With DFT-HSE06, we obtain for TaNbO4 [C2/m] a static relative permittivity of 13.5.
With DFT-r2SCAN, we obtain for perovskite samarium scandium oxide a static relative permittivity of 23.8. When it is measured, the static permittivity is 24 (capacitance at room temperature).
With r2SCANh, we obtain for tetragonal spinel lithium zinc niobate [#95] a static relative permittivity of 15.7. Measurements on it find a static permittivity of 14.6 (powder, microwave resonance at 8.7 GHz).
With r2SCANh, we obtain for MgCdGa4S8 [P-4] a static relative permittivity of 8.0.
With r2SCAN+rVV10, we obtain for the magnesium mercury sulfide Mg2HgS3 [#43] a static relative permittivity of 9.1.
Calculations on the magnesium zinc telluride Mg2ZnTe3 [#9] with r2SCANh yield a static relative permittivity of 8.1.
With r2SCAN+U, with HSE06's ε∞, we obtain for the magnesium nickel oxide Mg3NiO4 [#221] a static relative permittivity of 10.0.
Calculations on K2TeO3 [P-3] with DFT-HSE06 yield a static relative permittivity of 7.3.
With r2SCAN+rVV10, we obtain for As4Ba3Ge2 [#14] a static relative permittivity of 19.0.
Calculations on Ba2Bi2O2Te3 [C2/m] with r2SCANh yield a static relative permittivity of 45.7.
Calculations on the potassium gallium sulfide K3GaS3 [#14] with DFT-r2SCAN yield a static relative permittivity of 9.5.
Calculations on BaZnO2 (barium zinc oxide) [#152] with r2SCANh yield a static relative permittivity of 13.1.
Calculations on the cadmium indium chromium sulfide CdInCrS4 [#74] with r2SCAN, with PBEsol+U's ε∞ yield a static relative permittivity of 13.1.
With r2SCAN+rVV10, we obtain for Ag2S4SiZn [#7] a static relative permittivity of 8.4.
With DFT-r2SCAN, we obtain for Y3GaS6 [Cmc21] a static relative permittivity of 12.8.
Calculations on In2V2O7 [C2/m] with r2SCAN+U, with HSE06's ε∞ yield a static relative permittivity of 27.0.